| Crystal | Space group | Case | measured | Theory | Remark | V/N [Å³ per atom] |
|---|---|---|---|---|---|---|
| AsCu6N | Fm-3m | - | - | r²SCAN | - | 18.0 |
| Br4GaMoO | C2 | - | - | rVV10 | - | 26.0 |
| intermetallic La2InGa3Al4 | Amm2 | - | - | HSE12s | - | 21.4 |
| Al4AsN2P | Pm | - | - | r²SCAN | - | 15.5 |
| In2CoNiSb2 | R3m | -1% biaxial strain in the (10-10) plane | - | HSE06 | - | 19.2 |
| Hf3ZrTa4N4 (hafnium zirconium tantalum nitride) | I4mm | - | - | PET-OMat-S (machine-learned potential) | - | 14.3 |
| SrZnPd2Ga | I-4m2 | - | - | PET-OMAD-S (machine-learned potential) | - | 19.6 |
| O4SbSc | Cmmm | - | - | WC | - | 11.8 |
| KAg2VO4 | I-42m | - | - | r2SCAN0 | - | 15.3 |
| RbCdCl3 | P63/mmc | +0.75% biaxial strain in the (10-10) plane | unstrained RbCdCl3 (Pnma): volume = 26.90 Å³/atom (diffraction) | PET-OMat-S (machine-learned potential) | - | 31.3 |
| Ba3Lu4O9 (barium lutetium oxide) | R3 | under uniaxial strain of -0.75% in the [1-100] direction | unstrained Ba3Lu4O9 (R3): volume = 16.24 Å³/atom (diffraction) | PET-OMat-S (machine-learned potential) | - | 16.3 |
| MgCd2Te3 (magnesium cadmium telluride) | Cc | - | - | LDA | - | 33.4 |
| Ge4Si2V3 | C2 | - | - | r2SCAN-L | - | 13.9 |
| Ti3SeO5 | P31m | - | - | GFN1-xTB (tight binding) | doubtful: it relaxed to a cell whose proportions differ from the given one's by over 8% | 12.4 |
| BaSrBiBr (barium strontium bismuth bromide) | R-3m | - | - | r2SCAN+SOC | - | 42.4 |
| intermetallic CaLaPt4 | C2/m | - | - | r2SCAN+SOC | - | 22.3 |
| L21 InPd2Ti | - | - | - | BEEF-vdW | - | 17.1 |
| Ca2Cu4S3Se | Cm | - | - | HISS | - | 18.1 |
| CuHf2Sb3 (copper hafnium antimonide) | P-4m2 | - | volume = 22.03 Å³/atom (diffraction) | LDA | - | 20.5 |
| Cd2MgS2Se2Zn | Pm | - | - | r²SCAN | - | 24.8 |
| ZrTi2O | Cmmm | - | - | GGA-PBEsol | - | 14.4 |
| Sc6Zn2Al3In | I4mm | - | - | PET-MAD-S 1.6 (machine-learned potential) | - | 19.6 |
| Au6SnSb (gold tin antimonide) | Fm-3m | - | - | mBEEF | - | 18.6 |
| Pb2CdI6 | P-31m | at 6 GPa | - | rVV10 | - | 33.8 |